First-principles data

YScInN₃ [C2/m] was studied in DFT (PBE), where its theoretical widest gap near the Fermi level equals 0.940 eV and its theoretical gap between filled and empty levels equals 0.940 eV. Within PW91, O substituting for N (site 4 of 4) in GeSi2N4 [Cc] (1 in 16) is found to have a theoretical widest gap near the Fermi level of 2.994 eV and a theoretical gap between filled and empty levels of 0.000 eV. When Ge0.8Si0.2 (diamond, random alloy, Fd-3m) is measured, the band gap is 0.85 eV (300 K). Ge4Si [Imm2] was studied in GFN1-xTB (tight binding), where its theoretical widest gap near the Fermi level equals 0.242 eV and its theoretical gap between filled and empty levels equals 0.242 eV. A neutral Zr-on-Hf antisite in HfZrO4 [P-4m2] (24-atom cell) was studied in HSE06@PBE, where its theoretical widest gap near the Fermi level equals 6.220 eV and its theoretical gap between filled and empty levels equals 6.220 eV.